Calculated properties

Cu2GeSe2Te in Imm2 by PET-OMAD-S (machine-learned potential) → Hill shear modulus 23.70 GPa, VRH-averaged elastic modulus E 63.20 GPa, ν (Hill average) 0.333, longitudinal wave velocity of the polycrystalline aggregate 4.002 km/s, transverse elastic wave velocity in the polycrystal 2.001 km/s, Debye temperature ΘD from the average sound velocity 236.1 K
Mg3Cd3Zn4Sn2 in I4/mmm by DFT-PBEsol → incompressibility 58 GPa
CaCuAl4Ge2 in R-3m by PET-OMat-S (machine-learned potential) → lowest optical-branch frequency at the BZ center (negative for an imaginary mode) 71.05 cm^-1
LiTiPdGa in F-43m by DFT-PBEsol → theoretical minimum direct band gap 1.303 eV
Sc3Bi2Se in Immm by DFT-HSE06 → volume per atom 24.6 Å³/atom
fluorite thorium oxide by DFT-r2SCAN (remark: without LO-TO splitting) → highest optical phonon frequency at Γ 452 cm^-1 [observed: highest zone-centre phonon 466 cm⁻¹ (by Raman spectroscopy, on a single crystal)]
Sc2MnAgC in P4/mmm, uniaxially strained by +1.5% along [001] by r²SCAN+rVV10 → net magnetic moment μ 0.00 μB per atom
MnPdNi2 in P4/mmm by PBEsol+DMFT → largest screened d-shell local moment in the paramagnetic phase 3.746 Bohr magnetons, max. instantaneous d moment 3.867 Bohr magnetons
CoNi2Ga3 in P4/mmm, at p = 8 GPa by DFT-r2SCAN → DOS near EF (about ±0.2 eV) 0.459 states/eV per atom
MgPd2Ag in P4/mmm by DFT-PBEsol → theoretical energy gap 0.00 eV
TlInSeCl6 in I-4, with the lattice vectors of TlInSeBr6 by GW (G0W0 from HSE06) → theoretical energy gap 4.61 eV
RaSrF2 in R-3m by DFT-r2SCAN → DOS near EF (about ±0.2 eV) 0.235 states/eV per atom, average vF 2.927 10⁵ m/s
LaPdCo4 in Cmmm by DFT-PBEsol → E_f -0.14 eV/atom
SrPt2Zn3 in P6/mmm, +3.38% shear strain between [11-20] and [1-100] by DFT-r2SCAN → avg. NN distance rNN 2.692 Å, distance from zinc to the closest atom in its first coordination shell 2.590 Å, longest Zn bond length in the first coordination shell 2.827 Å
Zn2ScSn in P4/mmm by DFT (LDA) → E_f -0.43 eV/atom
LuBr2I in Cmcm by OFR2 → volume per atom 30.2 Å³/atom
Zr2CN4 in P-3m1 by DFT-HSE06 (remark: doubtful) → unit-cell edge length c 8.017 Å
SrCaPb2TeS3 in Pm by r²SCAN+rVV10 → E_f -1.47 eV/atom
Y2ScAlS6 in R3 by r²SCAN+D3(BJ) → lowest optical-branch frequency at the BZ center (negative for an imaginary mode) 102.7 cm^-1, ⟨ε∞⟩ 6.492, static refractive index n(0) averaged over directions 2.548, optical anisotropy Δn (ne − no) -0.009
KNa2H3 in Immm by DFT-r2SCAN → ⟨ε∞⟩ 2.722, static refractive index n(0) averaged over directions 1.650
CaLaCu4 in Imm2, on the lattice of CaLaAu4 by HISS → DOS near EF (about ±0.2 eV) 0.507 states/eV per atom
Sn3AsO4F3 in R3 by DFT-r2SCAN → E_f -1.81 eV/atom
LaPtZnAl2 in I4mm by DFT-PBEsol → resistivity ρ at 300 K 23.3 μΩ-cm
Cs2Ba2AsSb in P4mm, at 0.5 GPa by DFT-HSE06 → theoretical energy gap 1.57 eV
MgZnAl in F-43m by PET-OMAD-S (machine-learned potential) → longitudinal wave velocity of the polycrystalline aggregate 5.397 km/s, transverse elastic wave velocity in the polycrystal 3.001 km/s, Debye temperature ΘD from the average sound velocity 372.7 K
WNb2Si2 in P4/mbm by DFT-PBEsol → DOS near EF (about ±0.2 eV) 0.560 states/eV per atom, Hill shear modulus 132.0 GPa, VRH-averaged elastic modulus E 331.8 GPa, single-crystal elastic constant C11 412.5 GPa, single-crystal elastic constant C12 153.7 GPa, single-crystal elastic constant C13 154.7 GPa
HfTa2WC4 in Pmm2 by r²SCAN+SOC → volume per atom 11.2 Å³/atom
TiNbNi2Zn2 in P-3m1, at p = 10 GPa by DFT-r2SCAN (remark: without LO-TO splitting) → highest optical phonon frequency at Γ 344 cm^-1
SnIn2S2Te2 in R3m by DFT-HSE06 (remark: doubtful: it includes the strain energy of another functional's geometry) → E_f -0.36 eV/atom
VPtGa2 in P4/mmm by DFT-r2SCAN → DOS near EF (about ±0.2 eV) 0.615 states/eV per atom, average vF 3.705 10⁵ m/s, ħω_p (directional average) 4.527 eV, in-plane Drude plasma frequency 4.267 eV, bare c-axis plasma frequency ωp,c 5.006 eV, ρ × λ (directional average) 10.96 10⁻¹⁶ Ω m²
BaZn in P4/mmm, on the lattice of BaMg by DFT-r2SCAN → resistivity ρ at 300 K 54.4 μΩ-cm
BaAs in P-6m2 by MVS → effective mass of electrons 0.22 m₀